DFT results

Calculations on Na2CoGeO4 (space group Pmn21, no. 31) with r2SCAN+U yield an energy of formation of -1.81 eV per atom. With DFT-r2SCAN, we obtain for TmPtCuSi2 (space group P4/nmm, no. 129) an energy of formation of -0.88 eV per atom. With r2SCAN+rVV10, we obtain for BeAu2SiSe4 (space group I-4, no. 82) an energy of formation of -0.29 eV per atom. Calculations on In3GaO6 (space group R-3) (no spin) with DFT-r2SCAN yield an energy of formation of -1.89 eV per atom. With vdW-DF3-opt2, we obtain for Y3C (space group Immm) an energy of formation of -0.21 eV per atom. With rev-vdW-DF2, we obtain for PbSi15F64 (space group P-43m, no. 215) an energy of formation of -3.10 eV per atom. With r2SCAN+rVV10, we obtain for SrSi2 (space group Pnma) an energy of formation of -0.40 eV per atom. When SrSi2 (I41/amd) is measured, the formation enthalpy is -120.9 kJ/mol (298 K, Knudsen effusion mass spectrometry and weight loss). With DFT-HSE06, we obtain for CuCd2InSe4 (space group I-42m, no. 121) an energy of formation of -0.67 eV per atom. With DFT-r2SCAN, we obtain for NiIr8 (space group I4/mmm, no. 139) an energy of formation of 0.03 eV per atom. Calculations on Ag2BeSiS4 (space group I-42m, no. 121) with DFT-r2SCAN yield an energy of formation of -0.60 eV per atom. With DFT (LDA), we obtain for Hf2S3 (space group C2/m, no. 12) an energy of formation of -1.70 eV per atom. With r2SCAN+rVV10, we obtain for Cd24Be7SnSe32 (space group P-43m, no. 215) an energy of formation of -0.72 eV per atom.